Within DFT-r2SCAN, PdNiTe (Pnma) is found to have a formation energy from the elements of -0.24 eV/atom. Within SevenNet-0 (machine-learned potential), neutral indium on the arsenic site (In_As) (site 2 of 4) in In5AlAs4Sb2 (#156) (36-atom cell, from the pure elements) is found to have a formation energy E_f of 1.42 eV. A sulfur atom occupying an arsenic lattice site (S_As) in In4N2AsSb (#25) (1 in 4) was studied in DFT-PBEsol, where its average DOS within approximately ±0.4 eV of the Fermi level equals 0.245 states/eV per atom. Within DFT-PBEsol, Zn substituting for Sn in Sn6SiO8 (I-4m2) (1 in 12) is found to have a substitution energy E_sub of 0.72 eV. Neutral palladium on the zirconium site (Pd_Zr) in ZrPtPd2 (#123) (32-atom cell, from the pure elements) was studied in DFT-PBEsol, where its formation energy E_f equals 3.00 eV. Within BEEF-vdW, Pu2AsP (#123) is found to have an average DOS within approximately ±0.4 eV of the Fermi level of 2.663 states/eV per atom, a spin polarisation near the Fermi level of 98.74 %, a max. atomic spin moment m_s of 5.013 μ_B and a ΔE_mix vs. Fm-3m PuAs and Fm-3m PuP of 15.85 meV atom⁻¹. Within DFT (LDA), Ga substituting for Al in Ag9Al2Sn (P4/mmm) (1 in 4) (remark: doubtful: it includes the strain energy of another functional's geometry) is found to have a substitution energy E_sub of 0.33 eV. Within rev-vdW-DF2, La2Pt2SiGe3 (#38) is found to have an average DOS within approximately ±0.4 eV of the Fermi level of 0.403 states/eV per atom. Within DFT-PBEsol, the (110) surface of TaNbMoCr (F-43m) (4.4 Å film) is found to have a work function φ of 4.52 eV. Neutral aluminum on the iron site (Al_Fe) in TaRuFeAl (#216) (32-atom cell) was studied in TASK (remark: doubtful), where its total spin moment m_s of the cell equals 1.001 μ_B and its max. atomic spin moment m_s equals 0.985 μ_B. A tin atom occupying a magnesium lattice site (Sn_Mg) in MgZn3Ga2 (#71) (1 in 6) was studied in DFT-PBEsol, where its substitution energy E_sub equals 0.93 eV. Ca2GeS4 (Fddd) was studied in DFT-PBEsol, where its electron effective mass m* equals 0.57 mₑ. A (001) thin film of LaRuIn4 (about 15 Å thick (on the ordered crystal's own axes), with Ga for the outermost In) was studied in DFT-HSE06 (remark: doubtful: the average over energy may be far from the value at the Fermi level itself, and can even change the other way), where its average DOS within approximately ±0.2 eV of the Fermi level equals 0.358 states/eV per atom. Within DFT-HSE06, the (100) surface of Pt3In (I4/mmm) (8.1 Å film) is found to have a work function φ of 5.03 eV. Within DFT-HSE06, an antimony atom occupying a niobium lattice site (Sb_Nb) in cubic perovskite BaNbO3 (#221) (1 in 8) (remark: doubtful: the k-mesh, or the interpolation on it, may be too coarse) is found to have an average DOS within approximately ±0.4 eV of the Fermi level of 0.250 states/eV per atom. Within DFT-HSE06, a neutral vacancy on the bismuth sublattice (V_Bi) (next to 8 Bi and 4 Ca) in Ca2InBi5 (#139) (32-atom cell, from the pure elements) (remark: doubtful: it includes the strain energy of another functional's geometry) is found to have a formation energy E_f of 0.19 eV. Within HSEsol, the (101) surface of Ru2IrSi3 (#123) (5.6 Å film) (remark: doubtful) is found to have an average DOS within approximately ±0.2 eV of the Fermi level of 0.273 states/eV per atom. A freestanding sheet of VSn3SSe7 (#8) (2 layers) was studied in DFT (LDA), where its magnetization M equals 0.00 μB/atom. Within r²SCAN+rVV10, an aluminum atom occupying a platinum lattice site (Al_Pt) (next to 5 Ag and 3 Pt) in Sr2Pt5Ag5 (#47) (1 in 10) is found to have an average DOS within approximately ±0.4 eV of the Fermi level of 0.335 states/eV per atom. Cd4HgS2Se3 (#8) was studied in DFT-PBEsol (remark: doubtful: the k-mesh, or the interpolation on it, may be too coarse), where its unit cell dimension a equals 7.338 angstrom and its lattice parameter b equals 4.246 angstrom. The (100) surface of ScRuCoP2 (#119) (7.6 Å film) was studied in r²SCAN+rVV10, where its surface energy per unit area equals 2.24 J/m2. Within DFT-r2SCAN, K4CdBi2 (#166) (remark: doubtful) is found to have a hole effective mass m_h* harmonically averaged over directions of 1.362 mₑ. Experimentally, NdCo2P2 (I4/mmm) has an ordered moment of 2.78 μB (for Nd, 2 K, neutron powder diffraction). Within r²SCAN+SOC, ThCr2Si2-type NdCo2P2 is found to have an average DOS within approximately ±0.2 eV of the Fermi level of 0.409 states/eV per atom, a max. atomic spin moment m_s of 2.679 μ_B and a largest single-atom μ_orb (magnitude) of 0.568 μ_B. Within MACE-MPA-0 (machine-learned potential), Ga substituting for Pb in Sr4HgPb2 (R-3m) (1 in 8) is found to have a substitution energy E_sub of 0.75 eV. An iridium atom occupying a ruthenium lattice site (Ir_Ru) in Sr2CaRuO6 (#14) (1 in 4) was studied in DFT-HSE06, where its average DOS within approximately ±0.4 eV of the Fermi level equals 0.018 states/eV per atom, its total spin moment m_s of the cell equals 9 μ_B and its max. atomic spin moment m_s equals 1.454 μ_B. Within PBEsol+DMFT, the (10-10) surface of Mg6MnGa2 (#189) (6.9 Å film) (remark: not the ground state) is found to have a calculated band gap E_g of 0.00 eV. An iron atom occupying a nickel lattice site (Fe_Ni) (site 3 of 4) in Ti2MoNi9 (#123) (1 in 36) was studied in DFT-r2SCAN, where its substitution energy E_sub equals 0.28 eV. Within AM05, a neutral vacancy on the palladium sublattice (V_Pd) in a sheet of PdSeO3 (40-atom cell) (remark: doubtful) is found to have a work function φ of 5.40 eV. Within HISS, the (100) surface of W2Al5 (#127) (4.6 Å film) (remark: doubtful) is found to have a work function φ of 4.56 eV. Within HSE06+D3(BJ), a neutral S-on-Sb antisite in Bi2Sb2S3 (R-3m) (28-atom cell, from the pure elements) (remark: doubtful: it includes the strain energy of another functional's geometry) is found to have a formation energy E_f of 0.21 eV. Within rev-vdW-DF2, BaCaPb (P4/nmm) (remark: without LO-TO splitting) is found to have a top zone-centre optical mode of 178 cm-1. A (010) thin film of IrCo (about 8 Å thick ({0001} on the underlying hexagonal axes), with Ni for the outermost Co) was studied in DFT-HSE06, where its average DOS within approximately ±0.2 eV of the Fermi level equals 0.524 states/eV per atom, its spin polarisation near the Fermi level equals 18.45 % and its max. atomic spin moment m_s equals 2.220 μ_B.